Simulation summary

## SnSrZr₂O₆ [Amm2, orthorhombic]
DFT-PBEsol results
volume per atom: 14.3 A^3/atom

## Ag₅CuSn₂ [Pmm2, orthorhombic], +0.5% uniaxial deformation along [010]
PET-OMAD-S (machine-learned potential) results
volume per atom: 17.4 A^3/atom

## LiCrPBr [P3m1, trigonal], +3% equibiaxial strain in (0001)
DFT-PBEsol results
volume per atom: 18.1 A^3/atom

## GaAlO₃ [R3̄, rhombohedral], -1% uniaxial deformation along [112̄0]
MACE-MPA-0 (machine-learned potential) results
volume per atom: 9.3 A^3/atom

## Hf₃Zr₃AlSn [R3̄, rhombohedral]
SevenNet-l3i5 (machine-learned potential) results
volume per atom: 21.2 A^3/atom

## Co₂ZrSi₂ [I4/mmm, tetragonal], -1.5% uniaxial deformation along [110]
DFT (LDA) results
volume per atom: 12.7 A^3/atom

## cubic lanthanum titanium trioxide [Pm3̄m, cubic], P = 4 GPa
SevenNet-l3i5 (machine-learned potential) results
volume per atom: 12.1 A^3/atom
experiment: LaTiO3 (Pm-3m) at ambient pressure: volume = 12.05 Å³/atom (diffraction)

## HfZrN₂ [Amm2, orthorhombic]
PET-MAD-S 1.6 (machine-learned potential) results
volume per atom: 11.8 A^3/atom

## La₂Co₂AlAs [P4mm, tetragonal], +0.5% equibiaxial strain in (001)
PET-OMat-S (machine-learned potential) results
volume per atom: 21.3 A^3/atom

## MgCdZnSe3 [P3m1]
DFT-PBEsol results
volume per atom: 25.5 A^3/atom

## Ge4S7Se [R3m]
DFT-PBEsol results
volume per atom: 19.5 A^3/atom

## RuNi₂AgAl₄ [R3̄m, rhombohedral], +1.2% equibiaxial strain in (0001)
PET-OMat-S (machine-learned potential) results
volume per atom: 13.7 A^3/atom

## silicon(IV) oxide (SiO₂) [Fd3̄m, cubic]
rigid-ion Morse (force field) results
volume per atom: 17.0 A^3/atom
experiment: volume = 15.04 Å³/atom (diffraction)

## SnPbZrNbO6 [Imm2]
DFT-PBEsol results
volume per atom: 13.9 A^3/atom

## B₃NPAs [P3m1, trigonal]
PET-OMAD-S (machine-learned potential) results
volume per atom: 10.4 A^3/atom

## Sn₃Si [P3m1, trigonal], -2.25% uniaxial deformation along [0001]
DFT-PBE results
volume per atom: 32.0 A^3/atom

## In3P2As [P3m1]
GFN1-xTB (tight binding) results
volume per atom: 27.0 A^3/atom

## Si [C2/m], -0.8% biaxial strain in the (001) plane
PET-OMat-S (machine-learned potential) results
volume per atom: 21.0 A^3/atom
experiment: unstrained Si (Fd-3m): volume = 20.02 Å³/atom (diffraction)

## ScIn₂YN₄ [P3m1, trigonal]
DFT-PBEsol results
volume per atom: 15.5 A^3/atom

## FePdCo₂ [P4/mmm, tetragonal]
DFT-PBEsol results
volume per atom: 11.8 A^3/atom

## CSi3 [P3m1]
DFT-PBE results
volume per atom: 15.1 A^3/atom

## Zr₃TaSe₈ [P2/m, monoclinic]
r2SCAN+D3(BJ) results
volume per atom: 24.5 A^3/atom

## cubic perovskite strontium tin oxide, P = 2.5 GPa
PET-OMat-S (machine-learned potential) results
volume per atom: 13.7 A^3/atom
experiment: SrSnO3 (Pnma) at ambient pressure: volume = 13.13 Å³/atom (diffraction)

## orthorhombic caustic soda, -1.5% uniaxial deformation along [100]
LAK results
volume per atom: 10.1 A^3/atom
experiment: unstrained NaOH (P21/m): volume = 10.98 Å³/atom (diffraction)